NdScGe (I4/mmm): theory against experiment

### Lattice constant c
| source | value | notes |
|---|---|---|
| measured | 15.813 Å | single crystal, single-crystal X-ray diffraction |
| GGA-PBEsol | 15.83 Å | calculated |

### Lattice constant a
| source | value | notes |
|---|---|---|
| measured | 4.312 Å | single crystal, single-crystal X-ray diffraction |
| GGA-PBEsol | 4.244 Å | calculated |